Ti<sub>2</sub>NbAl<sub>9</sub> (space group C2/m, no. 12) was studied in r²SCAN, where its heat of formation equals -0.5 eV atom⁻¹.

URuIn5 (space group P4/mmm) was studied in GGA-PBEsol (remark: not the ground state), where its heat of formation equals 0.0 eV atom⁻¹.

Ca<sub>2</sub>Hf<sub>2</sub>S<sub>3</sub>O<sub>3</sub> (space group Fmm2, no. 42) was studied in GGA-PBEsol, where its heat of formation equals -2.6 eV atom⁻¹.

IrNi3Cu3Al (space group R3m) was studied in SOGGA (remark: doubtful: it includes the strain energy of another functional's geometry), where its heat of formation equals -0.1 eV atom⁻¹.

Cs2Tl2NiPdSe4 (space group Pmm2) was studied in HSE, where its heat of formation equals -0.7 eV atom⁻¹.

HfTaSe4 (space group P-3m1) was studied in r2SCAN+rVV10, where its heat of formation equals -1.2 eV atom⁻¹.

WSiC<sub>2</sub> (space group P6<sub>3</sub>mc, no. 186) was studied in LDA (remark: doubtful: it includes the strain energy of another functional's geometry), where its heat of formation equals 0.3 eV atom⁻¹.

Within r²SCAN, CdZnSeTe (space group P4/nmm, no. 129) is found to have a heat of formation of -0.4 eV atom⁻¹.

Zn<sub>2</sub>GePbP<sub>4</sub> (space group I-4, no. 82) was studied in SevenNet-0 (machine-learned potential), where its heat of formation equals -0.1 eV atom⁻¹.

AgAlTe<sub>2</sub> (space group Amm2, no. 38) was studied in LAK (remark: doubtful: it includes the strain energy of another functional's geometry), where its heat of formation equals -0.3 eV atom⁻¹.

Within GGA-PBEsol, Ti<sub>2</sub>FeCoNi<sub>2</sub>GaAl (space group Pmm2, no. 25) is found to have a heat of formation of -0.6 eV atom⁻¹.

Within mBEEF, Ca<sub>2</sub>LiGa<sub>3</sub>Al<sub>4</sub> (space group P-4m2, no. 115) is found to have a heat of formation of -0.3 eV atom⁻¹.

Within MACE-MPA-0 (machine-learned potential), Ti<sub>2</sub>TaNbNi<sub>2</sub>Al<sub>10</sub> (space group I4/mmm, no. 139) is found to have a heat of formation of -0.3 eV atom⁻¹.

Sn<sub>3</sub>Pb<sub>3</sub>C<sub>4</sub>Ge<sub>2</sub> (space group Pmm2, no. 25) was studied in HSE (remark: doubtful: it includes the strain energy of another functional's geometry), where its heat of formation equals 1.0 eV atom⁻¹.

Within WC, ScBr<sub>2</sub>I (space group P6<sub>3</sub>/mmc, no. 194) (remark: doubtful: it includes the strain energy of another functional's geometry) is found to have a heat of formation of -1.3 eV atom⁻¹.

MnCo<sub>2</sub>Al (space group Fm-3m, no. 225) was studied in GGA-PBEsol, where its heat of formation equals -0.3 eV atom⁻¹. As measured, MnCo2Al (alloy, Pm-3m) has a formation enthalpy of -110.4 kJ/mol (298 K, high-temperature direct synthesis calorimetry).